Crystal & Symmetry & Case & Method & Remark & Result & observed \\
\hline
Ti$_{5}$SiSb$_{2}$ & #140 & - & PBE & - & compression modulus 123 GPa & - \\
K$_{2}$SiP$_{2}$ & #72 & - & HSE06 & - & calculated E$_{g}$ (direct) 2.56 eV; density ρ 2.05 g/cm3 & - \\
(BrCl)(ICl) & Aem2 & - & r2SCAN+D3 & - & calculated E$_{g}$ (direct) 1.09 eV & - \\
EuFe$_{2}$As$_{2}$ & #139 & - & PBE & - & calculated band-gap energy 0.00 eV & band gap 0 eV (tetragonal ThCr2Si2-type, metallic, no gap) \\
Sc$_{2}$CuHg & #225 & - & r2SCAN & - & net magnetization 0.00 μ_B/atom & - \\
(S$_{4}$)(PF$_{6}$)$_{2}$ & #12 & - & r2SCAN+D4 & - & formation energy from the elements -2.12 eV/atom & - \\
Hf$_{2}$Co$_{3}$NiSi$_{4}$ & #115 & - & r2SCAN & - & net magnetization 0.00 μ_B/atom & - \\
Li$_{3}$CrO$_{4}$ & #215 & - & r2SCAN+U & - & formation energy from the elements -1.95 eV/atom & - \\
Pb$_{2}$InBr$_{5}$ & #140 & gap: HSE06, wavelength: 589, thickness: 500 & r2SCAN+rVV10 with independent particles and HSE06's gap, at long wavelengths & - & independent-particle refractive index in the long-wavelength limit 2.41; long-wavelength birefringence in the independent-particle approximation 0.057 & - \\
Ir$_{4}$PbB$_{4}$ & #86 & - & PBE & - & volume per atom 13.2 Å³/atom & - \\
Lu$_{2}$NbO$_{5}$(OH) & #9 & - & G0W0@r2SCAN & - & smallest vertical quasi-particle gap at the G₀W₀ level with an r²SCAN reference 5.45 eV; energy difference between the lowest direct and fundamental quasiparticle gaps (G₀W₀, r²SCAN starting point) 0.15 eV & - \\
CrSbO4 & I41md & - & r2SCAN+U & - & density ρ 6.08 g/cm3 & - \\
YScSe$_{3}$ & #62 & - & HSE06 & - & calculated E$_{g}$ (direct) 2.37 eV & - \\
Ag$_{4}$VO$_{4}$Cl & #129 & - & HSE06 & - & calculated band-gap energy 1.63 eV & - \\
ScNi & #221 & - & PBE & - & net magnetization 0.00 μ_B/atom & - \\
UBe & #63 & - & r2SCAN & - & volume per atom 15.3 Å³/atom & - \\
CaZnOTe & #186 & - & HSE06 & - & volume per atom 21.6 Å³/atom & - \\
CaTiFe$_{3}$P$_{3}$ & #129 & - & r2SCAN+rVV10 & - & maximum on-site magnetic moment 2.58 μB; saturation magnetic polarisation J$_{s}$ 0.53 T; absolute spin polarisation at the Fermi level 19 %; magnetic energy difference ΔE = E$_{other}$ − E$_{FM}$ (lowest-energy other order) 4 meV per magnetic atom & - \\
Th$_{6}$GaGe$_{2}$ & #140 & - & r2SCAN & - & formation energy from the elements -0.56 eV/atom & - \\
TbRhBi & P-62m & - & r2SCAN & 4f moments left out & net magnetization 0.00 μ_B/atom & - \\
Lu(OH)$_{2}$Br & #11 & - & HSE06 & - & calculated band-gap energy 5.37 eV & - \\
TiNbC & P3m1 & - & r2SCAN & - & formation energy from the elements -0.63 eV/atom & - \\
GdMgTl$_{2}$ & #123 & - & r2SCAN & - & density ρ 9.68 g/cm3; formation energy ΔE$_{cp}$ relative to the most competing phases -14 meV atom⁻¹; atomisation energy per atom 2.80 eV/atom; density of states at the Fermi energy 0.35 per eV per atom & - \\
NaLiCu$_{2}$Te$_{2}$ & #99 & - & HSE06 & - & formation energy from the elements -0.65 eV/atom & - \\